Compound  Symmetry  Case  Method  Remark  Result  lab value
La<sub>2</sub>Y<sub>2</sub>N<sub>3</sub>F<sub>3</sub>  Pm, monoclinic  +1.6% uniaxial strain along [001], other dimensions held  PBE  -  harmonic mean of the directional hole effective masses 1.296 m_e; strain-induced change in total energy 1.608 meV per atom; uniaxial normal stress (compression negative) 2.150 GPa  -
SrMnSbF  P4/nmm, tetragonal  -1.5% uniaxial strain along [001]  PBEsol  -  lattice parameter a 4.230 Å; c lattice constant 9.227 Å; ρ<sub>calc</sub> 5.700 g cm⁻³; ⟨d<sub>NN</sub>⟩ 2.570 Å; shortest Mn–neighbor distance in the first coordination shell 2.652 Å; longest Mn bond length in the first coordination shell 2.991 Å  -
Cd<sub>2</sub>SSe  P3m1, trigonal  +3% biaxial strain in the (11-20) plane, other dimensions held  HSE06  -  computed E<sub>gap</sub> 1.21 eV  -
V3Te4  C2/m  on the lattice of V3Se4  PBE+rVV10L  -  mean density of states in a window of roughly ±0.2 eV centred on E<sub>F</sub> 0.722 states/eV per atom  -
Cr2OSI2  Pmm2  -  HSE06  -  maximum atom-resolved spin moment 3.094 Bohr magnetons  -
Li<sub>5</sub>PS<sub>4</sub>Cl<sub>2</sub>  Amm2, orthorhombic  +1% biaxial strain in the (001) plane  PBE  doubtful  harmonic mean of the directional hole effective masses 1.491 m_e  -
Mo<sub>2</sub>Te<sub>3</sub>S  -  two-dimensional structure  PBE+SOC  doubtful  ionisation energy 5.09 eV  -
MnFePt<sub>2</sub>Ni<sub>4</sub>  C2/m, monoclinic  +2.25% uniaxial strain along [001], other dimensions held  MACE-MPA-0 (machine-learned potential)  -  strain-induced change in total energy 6.729 meV per atom; uniaxial normal stress (compression negative) 7.238 GPa  -
B2CS  P3m1  -  HSE06@PBE  -  computed direct band gap 4.890 eV  -
Li<sub>2</sub>BiAsF<sub>12</sub>  P-1, triclinic  -  PBE  -  heat of formation -2.27 eV atom⁻¹  -
YSc<sub>2</sub>N<sub>3</sub>  P-3m1, trigonal  +2% uniaxial strain along [0001]  PET-OMat-S+D3(BJ) (machine-learned potential)  without LO-TO splitting  highest optical phonon frequency at Γ 616 cm-1  -
Zr6TiTe2  P-62m  -  SevenNet-0 (machine-learned potential)  -  C44 26.54 GPa; ν (Hill average) 0.364; polycrystalline P-wave velocity 4.151 km s⁻¹; v<sub>t</sub> (polycrystal) 1.922 km s⁻¹; Debye temperature from elastic constants 228.6 K  -
LaSc<sub>2</sub>LuO<sub>6</sub>  R32, rhombohedral  -  SevenNet-0 (machine-learned potential)  without LO-TO splitting  highest optical phonon frequency at Γ 665 cm-1  -
Hf<sub>3</sub>ZrO<sub>8</sub>  P-42m, tetragonal  +1% biaxial strain in the (001) plane  PBEsol  -  lattice parameter a 5.086 Å; c lattice constant 5.122 Å; ρ<sub>calc</sub> 9.459 g cm⁻³; ⟨d<sub>NN</sub>⟩ 2.065 Å; shortest Hf–neighbor distance in the first coordination shell 2.054 Å; longest Hf bond length in the first coordination shell 2.069 Å  -
ScVIr<sub>6</sub>B  F-43m, cubic  -  PBE  -  computed E<sub>gap</sub> 0.00 eV  -
orthorhombic tridymite (silicon(IV) oxide)  C222<sub>1</sub>, orthorhombic  -  HSE06@PBE  -  computed E<sub>gap</sub> 7.33 eV  SiO2 (P3221): optical gap 8.5 eV (the onset of absorption, not the exciton's peak, at 80 K, by optical absorption, on a single crystal)
YIn<sub>2</sub>N<sub>3</sub>  C2/c, monoclinic  -4.5% biaxial strain in the (001) plane, other dimensions held  PBE0@PBE  -  computed direct band gap 3.232 eV  -
ZrNb<sub>2</sub>Mo<sub>3</sub>Co<sub>7</sub>  R3m, rhombohedral  -  PBEsol  -  magnetic moment 0.06 μB per atom  -
LaScO<sub>3</sub> (lanthanum scandium oxide)  P3m1, trigonal  at 3 GPa  SCAN  -  average volume per atom 13.5 Å3/atom  LaScO3 (Pnma) at ambient pressure: volume 13.31 Å³/atom (diffraction)
HfO2  P42/nmc  -  MACE-MPA-0+D3(BJ) (machine-learned potential)  -  G<sub>H</sub> 57.37 GPa; VRH Young's modulus 156.0 GPa; ΔE (vs. Pca21 phase) 21.98 meV per atom; ν (Hill average) 0.360  HfO2 (P21/c): shear modulus 109.2 GPa (powder, sonic resonance at room temperature); HfO2 (phase not stated): Young's modulus 220 GPa, Poisson's ratio 0.25 (bulk value)
SnGeSSe  P3m1, trigonal  -  LDA  -  average volume per atom 23.5 Å3/atom  -
BaVO<sub>2</sub>S  Pmm2, orthorhombic  +1.5% uniaxial strain along [010]  PBEsol  -  magnetic moment 0.16 μB per atom  -
Nb<sub>3</sub>CN<sub>2</sub>  Pmmn, orthorhombic  -2% biaxial strain in the (001) plane  PET-OMAD-S (machine-learned potential)  -  average volume per atom 10.5 Å3/atom  -
SnGeSi<sub>2</sub>O<sub>8</sub>  Imm2, orthorhombic  at 15 GPa  PBEsol  -  longest O bond length in the first coordination shell 1.988 Å; (V − V<sub>0</sub>)/V<sub>0</sub> -5.374 %  -